At the HSE06 level, 4H-Ge (-2.4% uniaxial strain along [11-20], other dimensions held) shows a calculated smallest direct gap of 0.611 eV, an energy relative to the unstrained cell of 6.648 meV/atom and a uniaxial stress, positive in tension of -3.959 GPa.
In experiments on unstrained Bi2OS2 (tetragonal layered, CeOBiS2 type, P4/nmm), the band gap is 0.99 eV (powder, diffuse reflectance). At the HSE06+D3 level, Bi2OS2 (P4/nmm) (+6.75% shear strain between [001] and [100]) shows a calculated smallest direct gap of 1.108 eV, an energy relative to the unstrained cell of 3.933 meV/atom and a shear stress of 0.918 GPa.
At the r2SCAN level, MgSc2SiN4 (I-42m) shows a calculated smallest direct gap of 3.384 eV.
At the HSE06 level, CuCdGaS3 (No. 8) shows a calculated smallest direct gap of 1.423 eV.
At the r2SCAN level, LuBiO4 (No. 15) shows a calculated smallest direct gap of 1.062 eV.
According to rVV10, GaSF (No. 160) has a calculated smallest direct gap of 2.858 eV.
As measured, Ta2O5 (Amm2) has a band gap of 4.0 eV (powder, diffuse reflectance). At the r2SCAN level, Ta2O5 (Cmmm) (started as P2/m) shows a calculated smallest direct gap of 3.321 eV.
At the vdW-DF-cx level, K3P (No. 194) shows a calculated smallest direct gap of 0.412 eV.
According to DD-r2SCANH, In2Al2P3As (No. 160) (+3% biaxial strain in the (0001) plane, other dimensions held) has a calculated smallest direct gap of 1.645 eV.
At the HISS+SOC level, BiSbSeTe2 (R-3m) (remark: doubtful: the gap is so narrow that the bands may be crossed or inverted) shows a calculated smallest direct gap of 0.105 eV.
According to GW (G₀W₀@r2SCAN), CsLiI2 (P4/nmm) (-1.5% uniaxial strain along [001]) has a calculated smallest direct gap of 6.189 eV.
When unstrained InN (P63mc) is measured, the band gap is 0.7 eV (approximate). According to r2SCAN+rVV10, B1 InN (-1% uniaxial strain along [111]) has a calculated smallest direct gap of 1.283 eV.
When CsMgI3 (P63/mmc) is measured, the band gap is 4.8 eV (CsNiCl3 type, approximate value). According to DD-r2SCANH, CsMgI3 (No. 194) has a calculated smallest direct gap of 5.435 eV.
According to HSE06, B4PAsSb2 (No. 121) (+3% biaxial strain in the (001) plane, other dimensions held) has a calculated smallest direct gap of 1.334 eV.
At the PBEsol level, NaAuS2 (C2/m) shows a calculated smallest direct gap of 1.103 eV.
In the lab, AgInSe2 (I-42d) shows a band gap of 1.23 eV (chalcopyrite, 100 K, optical absorption). According to HISS, chalcopyrite AgInSe2 (I-42d) has a calculated smallest direct gap of 1.249 eV.